First-principles data

[LDA (VWN)] YInCl2, 2D sheet, two monolayers stacked with a 180° twist, chlorine above yttrium: electronic density of states near the Fermi level (within about 0.2 eV) = 0.991 states/eV per atom
[PET-OMat-S (machine-learned potential)] TaCrP2 (Imm2, orthorhombic): formation energy from the elements = -0.58 eV atom⁻¹
[LDA] MoSTe, sheet (remark: doubtful): electron affinity (EA) = 3.54 eV
[MACE-MPA-0 (machine-learned potential)] Li2CuGe (F-43m, cubic): volume = 13.4 Å3/atom
[PBE+D3(BJ)] TiSnS2TeSe (P3m1), 1 + 1 superlattice: formation energy from the elements = -0.75 eV atom⁻¹
[PBEsol] CuAu-ordered Ga2SbAs (P-4m2, tetragonal), superlattice with 1/1 periodicity: bulk modulus = 59 GPa
[PBE] ZrCrN2 (P4/mmm): calculated band gap E_g = 0.00 eV
[revPBE+D3(BJ)-ATM] Y2Te2Se, 2D sheet, two monolayers stacked with a 180° twist, tellurium above yttrium (remark: doubtful): VBM depth below vacuum = 5.60 eV
[PBEsol] GaBP2O8 (P-4, tetragonal), superlattice with 1/1 periodicity: theoretical density = 2.995 g/cm3, ⟨d_NN⟩ = 1.536 Å, a-axis lattice constant = 4.522 Å, lattice constant c = 7.334 Å, Ga–neighbour distance averaged over the 4 closest atoms = 1.811 Å, B–neighbour distance averaged over the 4 closest atoms = 1.483 Å
[HSE06] boron phosphide, 2D sheet, double layer, 180° relative rotation, B facing a hollow of the other layer: VBM depth below vacuum = 5.02 eV
[r2SCAN+D3(BJ)] Bi2SeTe2, 2D sheet, bilayer, parallel stacking, Te over Se: a-axis lattice constant = 4.290 Å, ⟨d_NN⟩ = 3.016 Å, thickness between the outermost atoms = 18.64 Å, spacing d between monolayer centers in the bilayer = 11.22 Å
[LDA] WS2, sheet, two layers, parallel, S over W (remark: doubtful): VBM depth below vacuum = 5.51 eV
[revPBE] LiTi2O3 (P-3m1) (remark: doubtful: the average over energy may be far from the value at the Fermi level itself, and can even change the other way): electronic density of states near the Fermi level (within about 0.4 eV) = 0.346 states/eV per atom
[PBE+D3(BJ)] niobium diselenide, 2D sheet, two monolayers stacked with a 180° twist, selenium above niobium: work function φ = 5.55 eV
[PBE] TaS2, sheet, two layers, parallel, S over Ta: calculated band gap E_g = 0.00 eV
[HSE06@PBE] indium monosulfide, 2D sheet, parallel bilayer, S-on-S stacking: calculated direct gap E_g,dir = 2.379 eV
[PBE] ZnCdS2 (Pmmn), 4 + 4 superlattice: calculated band gap E_g = 0.00 eV
[MACE-MPA-0 (machine-learned potential)] Cd2Pb2SSeTe2 (Pm, monoclinic), superlattice with 1/1 periodicity: bulk modulus = 14 GPa
[PBE] TiWAlC (P63mc, hexagonal) (remark: doubtful: it includes the strain energy of another functional's geometry): formation energy from the elements = -0.51 eV atom⁻¹
[PBEsol] Sn4S2SeTe (Pm, monoclinic): a-axis lattice constant = 4.527 Å, b = 4.115 Å, lattice constant c = 11.37 Å, theoretical density = 5.844 g/cm3, ⟨d_NN⟩ = 2.685 Å, β (conventional cell) = 90.53 degrees
[AM05] TaNbVC2 (R3m): electronic density of states near the Fermi level (within about 0.4 eV) = 0.418 states/eV per atom
[PBE+D3(BJ)] Ga2SeS, 2D sheet, two monolayers stacked with a 180° twist, selenium above gallium: a-axis lattice constant = 3.692 Å, ⟨d_NN⟩ = 2.419 Å, thickness between the outermost atoms = 12.63 Å, spacing d between monolayer centers in the bilayer = 7.879 Å
[MACE-MPA-0 (machine-learned potential)] In3GaAl2As6 (P-4m2, tetragonal): Debye temperature from elastic constants = 258.1 K
[r2SCAN] cubic cesium tin bromide: hole eff. mass (directional harmonic avg.) = 0.074 m0
[PBE] rhodium (Fm-3m, cubic): electronic density of states near the Fermi level (within about 0.4 eV) = 1.439 states/eV per atom, ħω_p (directional average) = 9.868 eV, direction-averaged ρλ = 3.275 10⁻¹⁶ Ω m² [measured: plasma energy 4.16 eV (from infrared Drude fit, optical); Rh (Fm-3m): product of resistivity and mean free path 4.5 10⁻¹⁶ Ω m² (film, by Fuchs' model, Fuchs-Sondheimer fit of resistivity against thickness)]
[LDA] Ni4GaGeAl2 (P4/mmm, tetragonal), superlattice with 2/2 periodicity (remark: doubtful: it includes the strain energy of another functional's geometry): formation energy from the elements = -0.48 eV atom⁻¹
[PBE] AlGaAsSb (Pm, monoclinic), superlattice with 1/1 periodicity: G_VRH = 31.58 GPa, polycrystalline Young's modulus (Hill) = 79.15 GPa
[HSE06] indium monoselenide, 2D sheet: electron affinity (EA) = 4.05 eV
[PET-OMat-S (machine-learned potential)] Co2NiPtCu4 (P4mm), 2 + 2 superlattice: volume = 12.0 Å3/atom
[PBE] TaWMo4 (Cmmm, orthorhombic), superlattice with 1/1 periodicity: electronic density of states near the Fermi level (within about 0.4 eV) = 0.536 states/eV per atom
[PBEsol] PdAuBi8 (C222): electronic density of states near the Fermi level (within about 0.4 eV) = 0.534 states/eV per atom
[PBE+D3(BJ)] ScSbSeTe2, 2D sheet, bilayer, parallel stacking, Se over Te (remark: doubtful): electron affinity (EA) = 5.17 eV